First-principles data

Crystal; Symmetry; Case; experimental value; Functional; Remark; Result
Er6MnBi2; P-62m, No. 189; -; -; r²SCAN; -; "density 9.82 g/cm³; states at Fermi level 0.38 per eV per atom"
Li3Ni4Al2; P-3m1, No. 164; -; -; r²SCAN; -; calculated band gap 0.0 eV
CuCd2GaSe4; I-42m, No. 121; neutral copper-site vacancy (V(Cu)); -; r²SCAN; -; change of the net moment by a vacancy 0.00 μB
TiSn7O8(SO4)8; P-1; -; -; r2SCANh; -; "calculated band gap with spin-orbit coupling 4.42 eV; density 4.05 g/cm³; energy above competing phases 24 meV/atom"
KGaGeS4; P21; -; -; the study of doping limits (r2SCAN+rVV10, against HSE06's band edges); -; "n-type doping limit below the conduction-band bottom 1.20 eV; p-type doping limit above the valence-band top 1.05 eV"
Th2S3-type Ti2O3; Pnma; -; -; HSE06; -; calculated least direct gap 0.96 eV
TiPt8; I4/mmm, No. 139; (211) facet; -; r²SCAN; -; work function 5.0 eV
Sr2CeO4; Pbam, No. 55; -; -; a calculation of effective masses (r2SCAN on HSE06's structure, without spin-orbit coupling); -; "density-of-states mass of the electrons 23.01 mₑ; density-of-states mass of the holes 3.50 mₑ; mean hole mass 4.10 mₑ; electrons' least distance to the next band, among the states near their edge 0.00 eV; electron mass in the lightest direction 11.52 mₑ; distance from the electrons' edge to the other spin's 0.00 eV"
Pb23MgO24; Amm2, No. 38; -; -; HSE06+D3; -; volume 19 Å³ per atom
Mg4Ag3Sn; R-3m, No. 166; -; -; r²SCAN; -; bulk modulus 62 GPa
MgPdAl; P63/mmc, No. 194; (0001) facet; -; r²SCAN; -; surface energy 1.1 J/m²
Cu18MgSc17O36; P-3m1, No. 164; -; -; r2SCANh; -; "density 4.59 g/cm³; energy above competing phases 12 meV/atom"
La5Bi3; P63/mcm, No. 193; -; -; r²SCAN; -; "density 7.92 g/cm³; energy above competing phases 18 meV/atom; cohesive energy 4.31 eV/atom; states at Fermi level 0.72 per eV per atom"
Li2CaPt3; P6/mmm, No. 191; (0001) facet; -; r²SCAN; -; work function 2.8 eV
Zr2Ti3Ge4; Pnma; -; -; r²SCAN; -; formation energy -0.9 eV per atom
Ba2NiScPO3; P4/nmm, No. 129; -; -; r²SCAN; -; share of the equilibrium shape on {001} 35.6 %
KAlTe2; I4/mcm; neutral Al vacancy, Al-rich; -; r2SCAN+rVV10; -; formation energy 3.5 eV
ThWSi2; Pnma; -; -; r2SCAN+rVV10; -; volume 19 Å³ per atom
Heusler ScPd2In; Fm-3m; neutral Pd vacancy; -; r2SCAN with the RPA's correction; -; energy of a vacancy of Pd with the RPA's correction 1.64 eV
CuHf6N4; P-3m1, No. 164; (0001) facet; -; r²SCAN; -; surface energy 2.0 J/m²
TlCuThSe3; Cmcm, No. 63; -; -; r²SCAN; no self-trapped carrier was found; hole self-trapping energy 0.00 eV
Ge2TeSe; R-3m, No. 166; -; -; r²SCAN; -; calculated band gap 0.3 eV
beta-K2SO4-type Tl2SeO4; -; -; volume 18.91 Å³/atom (diffraction); r²SCAN; -; volume 19 Å³ per atom
Ca2Ga3Si; Pmm2, No. 25; (010) facet; -; r²SCAN; -; surface energy 1.1 J/m²